| compound | symmetry | experiment | functional | remark | result |
|---|---|---|---|---|---|
| CsCoZr3SiS3 | R-3m | - | r²SCAN | - | D_calc 5.32 g/cc; decomposition energy (negative if stable) 108 meV per atom; cohesive energy 5.37 eV/atom; electronic density of states at the Fermi level N(EF) 0.32 per eV per atom |
| orthorhombic NiNb₂O₆ (nickel niobate) | Pbcn, no. 60 | - | r²SCAN | the magnetic order is undecided | net spin moment 0.22 Bohr magnetons per atom |
| monoclinic Pb₃SiO₅ | P2₁, no. 4 | - | r²SCAN | - | volume per atom 16.4 Å³ per atom |
| (100) orthorhombic ordered Ga₀.₅Al₀.₅N surface | Pna2₁, no. 33 | - | r²SCAN | - | surface formation energy 2.14 J/m^2 |
| tetragonal Mo₂MgSi₂ | P4/mbm, no. 127 | - | r²SCAN | - | D_calc 6.24 g/cc; decomposition energy (negative if stable) 0 meV per atom; cohesive energy 4.80 eV/atom; electronic density of states at the Fermi level N(EF) 0.14 per eV per atom |
| ZnMoO4 | P2/c | ZnMoO4 (P-1): volume = 14.27 Å³/atom (diffraction) | r²SCAN | - | volume per atom 10.9 Å³ per atom |
| (213) tetragonal AlRe₄Ta₃ surface | I4/mmm, no. 139 | - | GGA-PBEsol | - | work function φ 4.33 eV |
| (0001) rhombohedral BeLa₂GeO₆ surface | R3̄, no. 148 | - | r²SCAN | - | ionisation energy 4.80 eV |
| (101) tetragonal In₂CuPt₂Zr₃Sb surface | I4̄m2, no. 119 | - | r²SCAN | may be polar | surface formation energy 1.76 J/m^2 |
| (110) tetragonal V₄Al₆Ca₅O₂₄ surface | I4₁22, no. 98 | - | r²SCAN | may be polar | surface formation energy 1.60 J/m^2 |
| Y18MnMo5O36 | P-3 | - | r2SCAN+U | - | volume per atom 14.2 Å³ per atom |
| orthorhombic CuCrO₄ (copper(II) chromate) | Pnma, no. 62 | - | r2SCAN+rVV10 | - | modulus of rigidity 37 GPa; Young's modulus E 92 GPa |
| orthorhombic MoNbGe₂Sb₂ | Pmma, no. 51 | - | r²SCAN | - | net spin moment 0.00 Bohr magnetons per atom |
| rhombohedral Sn₆HgPb₃Ca₁₉As₈Se₁₆ | R3̄m, no. 166 | - | r2SCAN+rVV10 | - | net spin moment 0.00 Bohr magnetons per atom |
| hexagonal BeNi₂V | P6₃/mmc, no. 194 | - | GGA-PBEsol | - | heat of formation -0.20 eV/atom |
| Ni5Rh2O8 | P-1 | - | r2SCAN+U | - | modulus of rigidity 85 GPa; Young's modulus E 221 GPa |